formula; space group; case; functional; remark; result; measured
SnCdO₂; P2₁/m; -; DFT-PBE; -; volume 18 Å³ per atom; -
fcc elemental iron; -; -; EAM (force field); not the ground state; volume 12 Å³ per atom; volume 11.58 Å³/atom (diffraction)
potassium metaniobate; Pm3̄m; -; DFT-PBE; -; "density 4.582 g/cm³; mean distance to the nearest neighbour 2.180 Å; lattice constant a 4.026 Å; mean distance from the K site to its 3 nearest neighbours 2.847 Å"; density 4.634 g/cm³ (cubic perovskite, calculated from crystal structure), a = 4.007 Å (cubic perovskite)
MgPt2In3; R3m; -; PET-OMat-S (machine-learned potential); -; bulk modulus 84 GPa; -
Ga₄NbHf; Pmmm; lattice parameters set to HfVGa₄ values; DFT-PBE; -; density of states within about 0.2 eV of the Fermi level 0.437 states/eV per atom; -
Zn₂MgO₃; Imm2; ε_biax = +1.6% in the (001) plane; PET-OMAD-S (machine-learned potential); -; "energy relative to the unstrained cell 1.821 meV/atom; mean in-plane stress, positive in tension 1.492 GPa"; -
Si5GeSb8; Pm; -; SCAN; -; calculated band gap 0.0 eV; -
LaSc5Al2O12; Cm; -; DFT-r2SCAN; -; formation energy -3.6 eV per atom; -
MnMg₄O₅; I4/mmm; ε_biax = -1% in the (001) plane; rigid-ion Morse (force field); -; "energy relative to the unstrained cell 1.993 meV/atom; mean in-plane stress, positive in tension -3.324 GPa"; -
AlBi₂ScO₆; R3; -; MACE-MPA-0 (machine-learned potential); "doubtful: it relaxed to a cell whose proportions differ from the given one's by over 8%; without LO-TO splitting"; highest zone-center phonon 627 cm⁻¹; -
C₃Si₅; Pm; -; PET-OMAD-S (machine-learned potential); -; volume 12 Å³ per atom; -
HfVSe4; Pc; -; MACE-MPA-0 (machine-learned potential); without LO-TO splitting; highest zone-center phonon 202 cm⁻¹; -
Sn₄AuPd₆Ag; P3̄m1; P = 3 GPa; DFT-r2SCAN; -; calculated band gap 0.0 eV; -
ordered AlAs₀.₅Sb₀.₅; R3m; ε_biax = -2% in the (112̄0) plane; DFT-PBE; -; strain normal to the (11-20) plane 1.304 %; -
ZrTiN2; P-6m2; -; DFT-PBEsol; -; volume 11 Å³ per atom; -
L12 Al₃Li; -; +1.5% uniaxial strain parallel to [111]; PBE+D3; -; lowest optical phonon at the zone centre (negative if imaginary) 212.0 cm⁻¹; -